When Mo2Nb [I4/mmm] is calculated with SevenNet-0 (machine-learned potential), the average volume per atom is 16.7 Å³ per atom.

When NiAs [P63/mmc] (started as wurtzite) is calculated with PBEsol (remark: doubtful: it includes the strain energy of another functional's geometry), the formation enthalpy is 0.00 eV atom⁻¹. When NiAs (hexagonal, P63/mmc) is measured, the formation enthalpy is -72 kJ/mol (298 K).

We ran LDA on B3 zinc(II) oxide and found that its m_h* (harmonic average over directions) is 0.355 mₑ. Experimentally, ZnO (wurtzite, P63mc) has a hole mass of 0.59 m_e (single value).

We ran PBE on ordered SnSi2.5Ge2.5C [R3m] (+1% uniaxial deformation along [0001]) and found that its DOS near E_F (about ±0.4 eV) is 0.125 states/eV per atom, its strain energy per atom is 1.056 meV atom⁻¹ and its tension-positive uniaxial stress is 1.621 GPa.

When LaO6Sc2Y [P-3m1] (biaxial ε_∥ = +0.75%, (0001) plane) is calculated with LDA, the strain energy per atom is 1.114 meV atom⁻¹ and the average in-plane stress (σ_xx + σ_yy)/2 (tensile > 0) is 1.838 GPa.

When MoSTe [P3m1] (under biaxial strain of +2.4% in the (0001) plane, other dimensions fixed) is calculated with PBE+D3(BJ), the average nearest-neighbor distance ⟨d_NN⟩ is 2.556 angstrom, the shortest Mo–neighbor distance in the first coordination shell is 2.434 angstrom and the distance from molybdenum to the furthest atom in its first coordination sphere is 2.726 angstrom.

When Cs2F6NiTl [Fm-3m] is calculated with PET-OMat-S (machine-learned potential), the frequency of the lowest Γ-point optical mode (negative values denote imaginary frequencies) is 65.87 cm^-1.

When CsKH6PbO6 [R3] is calculated with SevenNet-0 (machine-learned potential), the K_0 is 24 GPa.

We ran PBE on Cd3S2Se [P3m1] (+1.5% biaxial strain in the (0001) plane, other dimensions held) and found that its electron effective mass is 0.09 mₑ.

When Ga2InN3 [Imm2] is calculated with HSE06@PBE, the calculated band gap is 1.62 eV.

We ran r2SCAN+rVV10 on TiCrN2 [P4/mmm] (-2.4% biaxial strain in the (110) plane) and found that its DOS near E_F (about ±0.2 eV) is 0.265 states/eV per atom, its mean Fermi speed is 6.549 10⁵ m/s, its near-E_F spin polarization is -26.06 % and its maximum spin magnetic moment on a single atom is 2.489 Bohr magnetons.

When a two-dimensional crystal of HfSe4Sn (using the TiSnSe4 cell parameters) is calculated with PBEsol, the calculated band gap is 0.00 eV.

We ran r2SCAN on zinc rhodium oxide spinel and found that its crystal density is 7.166 g/cm³, its average nearest-neighbor distance ⟨d_NN⟩ is 2.010 angstrom, its cell parameter a is 8.533 angstrom and its average Zn-site bond length (4 nearest neighbors) is 1.994 angstrom. Experiment gives it a = 8.52 Å (spinel).

When alpha-nickel monosulfide (biaxial ε_∥ = +2%, (0001) plane) is calculated with RPBE (remark: without LO-TO splitting), the highest phonon wavenumber at q = 0 (without LO–TO splitting) is 279 cm^-1. Experiment gives unstrained NiS (R3m) a highest zone-centre phonon of 370 cm⁻¹ (Raman).

When α-cesium lead triiodide [Pm-3m] (under 0.5 GPa pressure) is calculated with PET-OMat-S (machine-learned potential), the average volume per atom is 50.7 Å³ per atom. In experiments on CsPbI3 (Pnma) at ambient pressure, the volume is 47.46 Å³/atom (295 K, diffraction).

When AlMgMo4 [C2/m] (biaxial ε_∥ = +2.4%, (001) plane) is calculated with r2SCAN, the cell parameter a is 9.919 angstrom, the b is 3.335 angstrom, the length of lattice vector c is 6.427 angstrom, the crystal density is 7.270 g/cm³, the average nearest-neighbor distance ⟨d_NN⟩ is 2.672 angstrom and the shortest Mg–neighbor distance in the first coordination shell is 2.868 angstrom.

We ran PBE on ordered Mg0.25Cd0.5Zn0.25S [P3m1] (using the MgCd2ZnSe4 cell parameters) and found that its calculated direct gap E_g,dir is 1.307 eV.

We ran PBEsol on K2ZrO3 [Pnma] (+2.25% shear strain between [001] and [010]) and found that its calculated direct gap E_g,dir is 3.765 eV.

When Ti3SiO8 [R-3] (on the lattice of Sn3SiO8) is calculated with PBEsol, the calculated direct gap E_g,dir is 1.763 eV.

We ran LDA on a two-dimensional crystal of gallium(II) selenide (GaSe) (uniaxial ε = +1% along the shortest lattice translation) and found that its electron effective mass is 0.14 mₑ.

We ran vdW-DF-cx on FeSSeZn [Cm] (biaxial ε_∥ = +2.4%, (001) plane) (remark: doubtful) and found that its DOS near E_F (about ±0.4 eV) is 0.720 states/eV per atom.

We ran r2SCAN on ordered Si0.5Ge2.5N4 [Pm] (under uniaxial strain of +1.5% in the [001] direction, other dimensions fixed) and found that its average nearest-neighbor distance ⟨d_NN⟩ is 1.813 angstrom, its shortest N–neighbor distance in the first coordination shell is 1.745 angstrom and its distance from nitrogen to the furthest atom in its first coordination sphere is 1.884 angstrom.

When AgCu2Pt [P4/mmm] is calculated with PBEsol, the formation enthalpy is -0.06 eV atom⁻¹.

We ran PBE on Tb6Ni2Ga [Immm] and found that its cell parameter a is 9.235 angstrom, its b is 9.639 angstrom and its length of lattice vector c is 10.02 angstrom.